PBEsol run on dicalcium nitride (Ca₂N) [R-3m, no. 166], (0001) plane strained biaxially by -1.5% finished: theoretical electronic band gap = 0.00 eV
PBEsol run on Ni3Pb2O2 [R-3m] finished: theoretical electronic band gap = 0.00 eV
WC run on lithium (Li) [Im-3m, no. 229] finished: theoretical electronic band gap = 0.00 eV; vs measured: band gap 0 eV (bcc, a metal, no gap)
WC run on rock-salt barium sulfide, (110) plane strained biaxially by -1.6% finished: theoretical electronic band gap = 1.96 eV; vs measured: unstrained BaS (NaCl type, Fm-3m): band gap 3.81 eV (single crystal, 2 K, indirect, X conduction band to Γ valence band)
PBE run on L12 Pd₃Pt finished: theoretical electronic band gap = 0.00 eV
GW (G0W0 from PBE) run on ordered In₀.₅Al₀.₅N [P3m1, no. 156] finished: theoretical electronic band gap = 1.88 eV; vs measured: In0.5Al0.5N (alloy, wurtzite, P63mc): optical gap 2.56 eV (film, sputtered on sapphire, degenerate n-type 10^20-10^21 cm-3, Burstein-Moss shifted)
HSE06@PBE run on stishovite (silica), uniaxial [110] strain of -2.4% finished: theoretical electronic band gap = 7.72 eV; vs measured: unstrained SiO2 (P42/mnm): optical gap 8.75 eV (single crystal, 290 K, optical absorption threshold)
HSE06@PBE run on MgIn2GeN4 [I-4] finished: theoretical electronic band gap = 1.92 eV
LDA run on ordered Cd₀.₅Zn₀.₅S [P-4m2, no. 115] finished: theoretical electronic band gap = 1.16 eV
PBE0 run on 2H delafossite copper indium oxide finished: theoretical electronic band gap = 2.39 eV
GW (G0W0 from PBE) run on beryllium telluride (BeTe) [F-43m, no. 216], +2.25% biaxial strain in (001), no Poisson relaxation finished: theoretical electronic band gap = 2.70 eV; vs measured: unstrained BeTe (F-43m): band gap 2.8 eV (indirect)
PBE run on WVC₂ [Pmm2, no. 25] finished: theoretical electronic band gap = 0.00 eV
HSEsol run on InBPSb [P3m1] finished: theoretical electronic band gap = 0.78 eV
PBEsol run on ordered ZnS₀.₅Te₀.₅ [P3m1, no. 156] finished: theoretical electronic band gap = 0.20 eV; vs measured: ZnS0.5Te0.5 (alloy): band gap 2.36 eV
PBE+D3(BJ) run on ordered ZnS₀.₅Se₀.₅ [P3m1, no. 156] finished: theoretical electronic band gap = 1.55 eV
B3PW91 run on CdHgTe2 [P3m1] finished: theoretical electronic band gap = 0.80 eV
HSE06@PBE run on MgHgS2 [P-4m2], on the lattice of CdHgS2 finished: theoretical electronic band gap = 1.97 eV
GW (G0W0 from PBEsol) run on sphalerite (zinc sulfide), under 5 GPa pressure finished: theoretical electronic band gap = 3.63 eV; vs measured: ZnS (sphalerite, F-43m) at ambient pressure: band gap 3.6 eV (at Γ)
HSE03 run on ScInAlN₃ [P3m1, no. 156] finished: theoretical electronic band gap = 2.70 eV
PBE0@PBE run on InGaAl₂N₄ [I-4, no. 82] finished: theoretical electronic band gap = 3.92 eV
PBE run on Mo₃ZrN₄ [P-6m2, no. 187] finished: theoretical electronic band gap = 0.00 eV
HSE06@PBE run on ordered Ga₀.₅Al₀.₅N [R-3m, no. 166], uniaxial [0001] strain of -0.8% finished: theoretical electronic band gap = 3.66 eV
rSCAN run on PtK2 [Fm-3m] finished: theoretical electronic band gap = 1.53 eV
AM05 run on WHfSi [I4mm, no. 107] finished: theoretical electronic band gap = 0.00 eV
GLLB-SC run on TiSnS₄ [I-4, no. 82], using the ZrSnS₄ cell parameters finished: theoretical electronic band gap = 2.04 eV
RPBE run on cubic perovskite potassium tantalate finished: theoretical electronic band gap = 2.15 eV; vs measured: band gap 3.5 eV (perovskite)
B3LYP run on Li3As [P63/mmc], +3% uniaxial strain along [0001], other dimensions held finished: theoretical electronic band gap = 1.87 eV
LDA run on Pb₂MgS₂Se [P-3m1, no. 164] (remark: doubtful: the gap is so narrow that the bands may be crossed or inverted) finished: theoretical electronic band gap = 0.13 eV
HSE06 run on LiScS2 [R-3m], at 8 GPa finished: theoretical electronic band gap = 2.03 eV
PBE0 run on antifluorite distrontium silicide finished: theoretical electronic band gap = 1.34 eV
HSE06@PBE run on wurtzite gallium nitride, under 12 GPa pressure finished: theoretical electronic band gap = 3.66 eV; vs measured: GaN (wurtzite, P63mc) at ambient pressure: band gap 3.5 eV
LDA run on RuSe2 [Pnnm], on the lattice of FeSe2 finished: theoretical electronic band gap = 0.58 eV; vs measured: unstrained RuSe2 (Pa-3): band gap 0.9 eV